First-principles data

ScNbO4 (P-4m2), at 4 GPa by GW (G0W0 from PBE) -> theoretical electronic band gap 3.00 eV; vs experimental value: ScNbO4 (monoclinic wolframite-type, P2/c) at ambient pressure: band gap = 4.8 eV (powder, UV-vis diffuse reflectance)
CdHgSe<sub>2</sub> (No. 156) by DFT-PBE -> lattice parameter along the a axis 4.413 Å, lattice parameter c 7.202 Å, crystal density 6.439 g/cc, average nearest-neighbour interatomic distance 2.698 Å, shortest Se–X distance (X in the first shell) 2.691 Å, first-shell Se bond distance (max.) 2.718 Å
Ag<sub>4</sub>La<sub>3</sub>Sc (No. 229) by PET-OMat-S (machine-learned potential) -> V/N 26.3 A^3/atom
Hg<sub>2</sub>La (No. 191) by DFT-PBEsol -> density of states within about 0.2 eV of the Fermi energy 0.694 states/eV per atom, average v<sub>F</sub> 5.552 10⁵ m/s, T<sub>m</sub> 1191 K; vs experimental value: melting point = 1316 K (thermal analysis)
WMoS4, sheet, +1% biaxial strain in its plane by MACE-MPA-0+D3(BJ) (machine-learned potential) (remark: without LO-TO splitting) -> highest Γ-point phonon frequency 444 cm^-1
Ni<sub>2</sub>PdPt (No. 25) by SevenNet-0 (machine-learned potential) -> formation enthalpy -0.04 eV/atom
AuCoSn2 (P3m1), +0.5% biaxial strain in the (0001) plane by DFT-PBEsol -> E(ε) − E(0) 0.309 meV/atom, mean in-plane stress σ<sub>∥</sub> (positive = tensile) 0.680 GPa
AsBaCaLuO<sub>6</sub> (No. 129) by DFT-PBE -> V/N 13.1 A^3/atom
vacancy-ordered double perovskite Cl<sub>6</sub>Cs<sub>2</sub>Sn (No. 225), lattice fixed to that of Tl<sub>2</sub>SnCl<sub>6</sub> by DFT-PBEsol -> conduction-band effective mass 0.42 m_0
FeLiO<sub>4</sub>Pd<sub>2</sub> (No. 12), (010)-plane biaxial strain: +3%, cell clamped out of plane by PET-OMat-S (machine-learned potential) -> E(ε) − E(0) 19.69 meV/atom, mean in-plane stress σ<sub>∥</sub> (positive = tensile) 8.552 GPa
cubic F<sub>3</sub>MnRb by DFT-r2SCAN -> lattice parameter along the a axis 4.225 Å, crystal density 4.345 g/cc, average nearest-neighbour interatomic distance 2.288 Å, shortest Rb–X distance (X in the first shell) 2.988 Å, first-shell Rb bond distance (max.) 2.988 Å; vs experimental value: a = 4.25 Å, density = 4.32 g/cm³ (perovskite)
hcp Co (No. 194), (0001)-plane biaxial strain: +1.6% by PW91 (remark: doubtful) -> average v<sub>F</sub> 3.290 10⁵ m/s, E(ε) − E(0) 7.839 meV/atom
RhRu (No. 187) by DFT (LDA) (remark: doubtful: it includes the strain energy of another functional's geometry) -> total energy with respect to the CuPt structure type -26.84 meV/atom
Cu3Au-type MnPd<sub>3</sub> by MACE-MPA-0 (machine-learned potential) -> V/N 15.4 A^3/atom; vs experimental value: MnPd3 (I4/mmm): volume = 14.83 Å³/atom (diffraction)
HfSi<sub>4</sub>Ti<sub>3</sub> (No. 6) by DFT-PBEsol -> V/N 15.1 A^3/atom
Na2CuSi2O6 (P21/c), on the lattice of Na2CuC2O6 by DFT-PBE -> net spin moment 0.09 μB/atom